DFT results

formula, symmetry, functional, remark, result, measured
alpha-CsCl, -, r2SCAN+rVV10, -, calculated direct band gap 5.81 eV, band gap 8.3 eV
AcOI, "P4/nmm, No. 129", HSE06, -, calculated direct band gap 4.80 eV, -
NaLuO2, C2/c, HSE06, -, calculated direct band gap 5.62 eV, -
Hg₄In₃Ga₅S₁₆, "I4̄, No. 82", HSE06, -, calculated direct band gap 2.44 eV, -
beta-V₂O₅, -, HSE06, -, calculated direct band gap 3.21 eV, "V2O5 (Pmmn): smallest direct gap 2.3 eV (powder, diffuse reflectance)"
Pb₂CdO₂Cl₂, "C2/m, No. 12", HSE06, -, calculated direct band gap 3.50 eV, -
ScAlCO, "P6₃mc, No. 186", HSE06, -, calculated direct band gap 3.45 eV, -
AlHF₂, "C2, No. 5", HSE06, -, calculated direct band gap 7.16 eV, -
TlLaS2, R-3m, HSE06, -, calculated direct band gap 3.20 eV, -
NaBaVO₄, "P3m1, No. 156", r2SCAN, -, calculated direct band gap 4.23 eV, -
CdAs2O6, P-31m, HSE06, -, calculated direct band gap 4.72 eV, -
PbTiGeO₆, "P312, No. 149", HSE06, -, calculated direct band gap 2.64 eV, -
BaAu₂I₄, "I4₁/a, No. 88", HSE06, -, calculated direct band gap 3.58 eV, -
KAs₄O₆Cl, "P6/mmm, No. 191", HSE06, -, calculated direct band gap 4.70 eV, -
ZnScON, P3m1, HSE06+D3, -, calculated direct band gap 4.00 eV; mass per unit volume 5.19 g/cc, -
Hg2SeS3O14, Pc, HSE06+D3, -, calculated direct band gap 4.03 eV; mass per unit volume 4.78 g/cc; ΔE vs. competing phases 54 meV per atom, -
La₂GdAcO₆, "Pm, No. 6", r2SCAN, -, calculated direct band gap 4.30 eV, -
Cs₂BeTiO₄, "F4̄3m, No. 216", HSE06, -, calculated direct band gap 6.34 eV, -
KTeF₅, "Pnma, No. 62", r2SCAN, -, calculated direct band gap 6.07 eV, -
BaCa₂Sb₂, "Pnma, No. 62", HSE06, -, calculated direct band gap 1.21 eV, -
NdB3O6, C2/c, HSE06, 4f levels left out, calculated direct band gap 7.45 eV, -
HfZrBr4Cl4, P2/c, HSE06, -, calculated direct band gap 3.89 eV, -
La₂LuScO₆, "R3, No. 146", HSE06, -, calculated direct band gap 5.78 eV, -
KYSiS4, P21, HSE06, -, calculated direct band gap 3.91 eV, -